DFT results

Hf₂PtH₂ (I4/mmm, no. 139)
functional: DFT-PBEsol
volume: 12.3 Å³ per atom

ZrN (P6̄2m, no. 189), (0001) in-plane biaxial strain of -1.2%
functional: DFT (r2SCAN)
volume: 13.0 Å³ per atom
observed: unstrained ZrN (Fm-3m): volume 11.99 Å³/atom (diffraction)

orthorhombic ZnSiN2 (Pna21)
functional: DFT-PBEsol
formation energy: -0.90 eV per atom

FeS (P4/nmm, no. 129)
functional: rVV10
remark: without LO-TO splitting
highest zone-center phonon: 390 cm⁻¹

MgBePb₂P₄ (I4̄, no. 82)
functional: DFT-PBEsol
volume: 23.2 Å³ per atom

LaNdIn₂O₂ (Imma, no. 74)
functional: DFT-PBEsol
density of states within about 0.4 eV of the Fermi level: 1.298 states/eV per atom
spin polarisation near the Fermi level: 68.45 %
largest spin moment on one atom: 2.959 μB
energy of mixing from LaInO and NdInO in the P4/nmm structure: 6.165 meV/atom

LaRu₂AsP (I4mm, no. 107)
functional: DFT (r2SCAN)
formation energy: -1.02 eV per atom

Ga₄AlBN₆ (R3, no. 146), uniaxially strained by +2% along [0001]
functional: DFT (r2SCAN)
remark: without LO-TO splitting
highest zone-center phonon: 781 cm⁻¹

InAl₃NSb₃ (R3m, no. 160)
functional: r2SCAN+rVV10
density of states within about 0.2 eV of the Fermi level: 0.101 states/eV per atom

B6P (R-3m), at 5 GPa
functional: DFT (LDA)
volume: 8.3 Å³ per atom

KTlPb₂Cl₆ (R3, no. 146)
functional: mBEEF
electron effective mass: 1.04 electron masses

Y₂Sc₃In₂N₇ (R3m, no. 160)
functional: MACE-MPA-0 (machine-learned potential)
formation energy: -1.22 eV per atom

BaSnF₆ (Fm3̄m, no. 225), (001) in-plane biaxial strain of +0.8%
functional: hybrid DFT (HSE06)
volume: 24.1 Å³ per atom

WAl (P4/nmm)
functional: PET-MAD-S 1.6 (machine-learned potential)
remark: without LO-TO splitting
highest zone-center phonon: 353 cm⁻¹

RbKS (P4/nmm)
functional: DFT (r2SCAN)
lowest optical phonon at the zone centre (negative if imaginary): 45.97 cm⁻¹

ZrTiNb₂N₄ (Pmm2, no. 25)
functional: WC
calculated band gap: 0.00 eV

Li₃Lu₃Zn₂Ag (P6̄2m, no. 189)
functional: SevenNet-l3i5 (machine-learned potential)
bulk modulus: 53 GPa

KAg₂Sb (Fm3̄m, no. 225), in the KNa₂Sb lattice
functional: HSE03
calculated band gap: 0.00 eV

TiZnAl (P6̄m2, no. 187)
functional: DFT (r2SCAN)
formation energy: -0.37 eV per atom

half-Heusler ZrNiGe, (001) in-plane biaxial strain of +1.5%
functional: DFT (LDA)
calculated smallest direct gap: 0.908 eV

Y₄Ga₂Al (R3̄m, no. 166)
functional: r2SCAN+SOC
formation energy: -0.47 eV per atom

PbHgS₂ (P2₁/m, no. 11), in the PbSnS₂ lattice
functional: HISS+SOC
calculated band gap: 1.04 eV

KHCl₂ (I4/mcm, no. 140)
functional: LAK
electron effective mass: 0.43 electron masses

Ba₂Ag₅BiS₆ (C2/m, no. 12)
functional: rev-vdW-DF2
hole mass (harmonic mean over directions): 1.122 m_e